First-principles data

PBE+D3(BJ) predicts that rhombohedral CdCl2 (R-3m, no. 166) has a bulk modulus B of 22 GPa. PBEsol predicts that tetragonal In3GaAl2Sb6 (P-4m2, no. 115) has a bulk modulus B of 48 GPa. PET-OMat-S (machine-learned potential) gives cubic CsRbSnCl6 (F-43m, no. 216) a bulk modulus B of 9 GPa. MACE-MPA-0 (machine-learned potential) predicts that HfW2NbC4 (Pmm2) has a bulk modulus B of 334 GPa. PET-OMat-S (machine-learned potential) gives Sn3C2Ge (I-4m2) a bulk modulus B of 77 GPa. MACE-MPA-0 (machine-learned potential) gives orthorhombic ordered SrZr0.5Ti0.5O3 (Amm2, no. 38) a bulk modulus B of 123 GPa. PET-OMat-S (machine-learned potential) predicts that tetragonal ordered In0.5Al0.5BN2 (P-4m2, no. 115) has a bulk modulus B of 224 GPa. PET-OMat-S (machine-learned potential) gives zinc-blende CdS (F-43m) a bulk modulus B of 54 GPa. Measurements on CdS (P63mc) find a bulk modulus of 62 GPa.